HSE06 gives CuIn3As2S2 in P-4m2 (remark: without LO-TO splitting) a maximum zone-center phonon frequency (no LO-TO splitting) of 299 cm⁻¹.
HLE17 predicts that MoNiCuAl in F-43m, #216 has a net spin moment of 0.46 μ_B/atom.
r2SCAN+rVV10 gives Co2NiAl2 in R3m, #160 a density of states within about 0.2 eV of the Fermi energy of 0.796 states/eV per atom, a spin polarization P close to the Fermi level of -55.67 % and a maximum spin magnetic moment on a single atom of 1.544 Bohr magnetons.
rVV10 gives InGa2AlSb4 in I-42m, #121 a lowest ω_opt(Γ) (< 0 if imaginary) of 45.50 cm⁻¹.
PBEsol gives ZrTi4VN6 in R3, #146 a V/N of 9.6 A^3/atom.
EAM (force field) predicts that TiPtAu2 in Cmcm, #63 has a compression modulus of 159 GPa.
PET-OMAD-S (machine-learned potential) gives In2AlBAs4 in Amm2, #38 (at 1 GPa) (remark: without LO-TO splitting) a maximum zone-center phonon frequency (no LO-TO splitting) of 540 cm⁻¹.
HSE06 gives Li2Hg2PSb in R3m, #160 a calculated band-gap energy of 0.00 eV.
B1WC predicts that CaAl2O4 (monocalcium aluminate) in P21/m, #11 (ε = +2.4% along [100], all other strain components zero) has a calculated band-gap energy of 6.57 eV.
MACE-MPA-0 (machine-learned potential) predicts that Co2B (dicobalt boride) in I4/mcm, #140 (remark: without LO-TO splitting) has a maximum zone-center phonon frequency (no LO-TO splitting) of 505 cm⁻¹.
PBEsol predicts that Ti2Rh2BiAs in P-4m2, #115 has a reciprocal of the direction-averaged inverse hole effective mass of 0.597 mₑ, a VRH shear modulus G of 51.76 GPa, a Young's modulus (Voigt–Reuss–Hill average) of 139.6 GPa, a C11 of 227.6 GPa and a C12 of 109.5 GPa.
r2SCAN gives Ti3Mo5 in Amm2, #38 a mass density of 8.192 g/cm³, a nearest-neighbor distance averaged over all atoms of 2.705 angstrom, an a-axis length of 3.150 angstrom, a b of 12.62 angstrom, a unit-cell parameter c of 6.356 angstrom and a mean Ti-site bond distance (CN = 14) of 2.935 angstrom.
Experiment gives unstrained RuSn2 (I4/mcm) a volume of 19.37 Å³/atom (diffraction). PBEsol predicts that RuSn2 in I4/mcm (-1.6% biaxial strain in the (100) plane) has a V/N of 18.8 A^3/atom.
PBEsol gives TaPt in Pmma, #51 (ε = +2% along [001], all other strain components zero) a lowest ω_opt(Γ) (< 0 if imaginary) of 63.40 cm⁻¹.
PBEsol gives BePb4SSe4 in R3m, #160 a ΔEf of -0.34 eV atom⁻¹.
HSE06 gives Ba3Ta2O8 in R-3m a lowest ω_opt(Γ) (< 0 if imaginary) of -57.92 cm⁻¹.